First-principles data

r2SCAN+rVV10 run on Rb3Ce3ZrSe8 (R-3m) finished: magnetisation = 0.069 T
r2SCAN+U run on AmO₄SrV (I4mm, tetragonal) finished: magnetisation = 1.02 T, spin polarisation at Fermi level = 100 %
r2SCAN meta-GGA run on BiZrIrO6 (P-31c) finished: magnetisation = 0.19 T, spin polarisation at Fermi level = -100 %
r2SCAN meta-GGA run on GdMgCu (P-62m) finished: magnetisation = 1.43 T, spin polarisation at Fermi level = 7 % [expt.: saturation moment per atom 2.433 μB (powder, 3 K, vibrating-sample magnetometry at 80 kOe)]
r2SCAN meta-GGA run on CoV₁₁ (Immm, orthorhombic) finished: magnetisation = 0.048 T, spin polarisation at Fermi level = -3 %
r2SCAN+U run on NaCe2Br6 (P-31m) finished: magnetisation = 0.11 T
r2SCAN meta-GGA run on Fe3Ni (P4/mmm) finished: magnetisation = 2.33 T, spin polarisation at Fermi level = -64 %
r2SCAN+U run on Cl₄I₂Rb₂U (I4/mmm, tetragonal) finished: magnetisation = 0.068 T
r2SCAN meta-GGA run on Ba₆In₂Ir (P2₁/c, monoclinic) finished: magnetisation = 0.082 T, spin polarisation at Fermi level = -82 %
r2SCAN meta-GGA run on NbO₁₆Rh₃Sr₈ (I-42m, tetragonal) finished: magnetisation = 0.060 T, spin polarisation at Fermi level = -92 %
r2SCAN meta-GGA run on CuNi₁₄V (P4/mmm, tetragonal) finished: magnetisation = 0.50 T, spin polarisation at Fermi level = -68 %
r2SCAN+rVV10 run on Bi₂Cs₂PaS₆ (C2/m, monoclinic) finished: magnetisation = 0.033 T
r2SCAN meta-GGA run on B₂Co₈NiSi₄ (I-42m, tetragonal) finished: magnetisation = 0.53 T, spin polarisation at Fermi level = 19 %
r2SCAN+U run on F₁₂K₆Mn (R-3, rhombohedral) finished: magnetisation = 0.17 T, spin polarisation at Fermi level = -100 %
r2SCAN meta-GGA run on Co₃Ir₄Ni₂ (C2/m, monoclinic) finished: magnetisation = 0.95 T, spin polarisation at Fermi level = -22 %
r2SCAN+U run on Cu₂NiO₆Ta (P1, triclinic) finished: magnetisation = 0.11 T